{"formula": "LiMgRbTe2", "sg": "No. 119", "xc": "r2SCAN", "formation energy [eV per atom]": -1.25}
{"formula": "In5C3N", "sg": "P63mc", "xc": "r2SCAN", "volume [Å³ per atom]": 16.7}
{"formula": "In3GaP2Sb2", "sg": "C2", "xc": "r2SCAN", "formation energy [eV per atom]": -0.29}
{"formula": "FeV2", "sg": "No. 63", "xc": "r2SCAN", "volume [Å³ per atom]": 12.0}
{"formula": "AlIn4P5", "sg": "No. 160", "xc": "PBEsol", "volume [Å³ per atom]": 24.3}
{"formula": "FeGeIrRh", "sg": "No. 216", "xc": "HISS", "remark": "doubtful: the cells may be in different spin or electronic states, so their differences needn't come from the stated change", "lowest optical phonon at the zone centre (negative if imaginary) [cm⁻¹]": -200.9}
{"formula": "rock-salt AlN", "xc": "AM05", "volume [Å³ per atom]": 8.3, "expt.": "AlN (P63mc): volume 10.43 Å³/atom (diffraction)"}
{"formula": "In2GaP3", "sg": "R3", "xc": "r2SCAN", "hole mass (harmonic mean over directions) [m_e]": 0.231}
{"formula": "BiO4Sc", "sg": "No. 65", "xc": "r2SCAN", "formation energy [eV per atom]": -2.14}
{"formula": "AsB3In2P4", "sg": "No. 160", "xc": "HSE06", "volume [Å³ per atom]": 16.5}
{"formula": "MnO6Sr2Te", "sg": "No. 225", "xc": "PBEsol", "remark": "not the ground state", "formation energy [eV per atom]": -2.07}
{"formula": "MoNb2Ni3Ti6", "sg": "No. 65", "xc": "HSE06", "density of states within about 0.4 eV of the Fermi level [states/eV per atom]": 0.745, "energy of mixing from Ti2NbNi and Ti2MoNi in the P4/mmm structure [meV/atom]": 13.30}
{"formula": "N2ScTi", "sg": "No. 166", "xc": "HSE06", "remark": "without LO-TO splitting", "highest zone-center phonon [cm⁻¹]": 647}
{"formula": "Al3As4Ga", "sg": "No. 121", "xc": "PBEsol", "bulk modulus [GPa]": 72}
{"formula": "B2CuFe", "sg": "No. 44", "xc": "OFR2", "density of states within about 0.2 eV of the Fermi level [states/eV per atom]": 0.469, "mean Fermi velocity [10⁵ m/s]": 3.639}
{"formula": "S2Zr", "sg": "No. 186", "case": "+3% uniaxial strain along [11-20]", "xc": "HSE06+D3", "calculated smallest direct gap [eV]": 2.332, "energy relative to the unstrained cell [meV/atom]": 7.844, "uniaxial stress, positive in tension [GPa]": 3.589}
{"formula": "Ca3HgTe6Zn2", "sg": "No. 156", "xc": "AK13", "hole mass (harmonic mean over directions) [m_e]": 0.401}
{"formula": "Y6AlGaSe4", "sg": "C2/m", "xc": "SCAN+rVV10", "volume [Å³ per atom]": 24.5}
{"formula": "Cu2HgSe4Si", "sg": "No. 121", "case": "-4.5% biaxial strain in the (001) plane, other dimensions held", "xc": "PBEsol", "energy relative to the unstrained cell [meV/atom]": 47.86, "mean in-plane stress, positive in tension [GPa]": -8.619}
{"formula": "Ca3CuMnO5", "sg": "No. 44", "xc": "r²SCAN+rVV10", "volume [Å³ per atom]": 12.1}
{"formula": "OSc6Sn2", "sg": "No. 225", "xc": "r2SCAN", "formation energy [eV per atom]": -1.12}
{"formula": "Al2O4Sr", "sg": "No. 5", "xc": "MACE-MPA-0 (machine-learned potential)", "volume [Å³ per atom]": 14.3, "expt.": "Al2O4Sr (P21): volume 13.71 Å³/atom (diffraction)"}
{"formula": "Hf2Ru", "sg": "No. 164", "xc": "PBEsol", "volume [Å³ per atom]": 17.8}
{"formula": "Cs2O2S2W", "sg": "No. 15", "case": "-2.25% biaxial strain in the (001) plane", "xc": "PBEsol", "remark": "without LO-TO splitting", "highest zone-center phonon [cm⁻¹]": 889}
{"formula": "marcasite-type OsSb2", "xc": "PBEsol", "elastic Debye temperature [K]": 344.5}
{"formula": "Ir2Ru", "sg": "No. 164", "xc": "vdW-DF3-opt1", "volume [Å³ per atom]": 14.0}
{"formula": "HfSe2", "sg": "No. 166", "case": "+3% biaxial strain in the (0001) plane, other dimensions held", "xc": "r²SCAN+D3(BJ)", "calculated smallest direct gap [eV]": 1.753, "expt.": "unstrained HfSe2 (1T, P-3m1): smallest direct gap 2.02 eV (reflectivity)"}
{"formula": "AgNaO2", "sg": "No. 15", "xc": "LDA", "remark": "without LO-TO splitting", "highest zone-center phonon [cm⁻¹]": 589}
{"formula": "Bi2Cs2O5", "sg": "No. 1", "case": "-2.25% uniaxial strain along [100]", "xc": "BEEF-vdW", "volume [Å³ per atom]": 25.2}
{"formula": "CsLiAg2Br4", "sg": "I222", "xc": "PET-OMAD-S (machine-learned potential)", "formation energy [eV per atom]": -1.07}
{"formula": "CsSbZn", "sg": "No. 160", "xc": "PBEsol", "remark": "doubtful", "electron effective mass [electron masses]": 0.05}
{"formula": "Be4SeTe3", "sg": "No. 115", "case": "at 2 GPa", "xc": "M06", "calculated band gap [eV]": 3.45}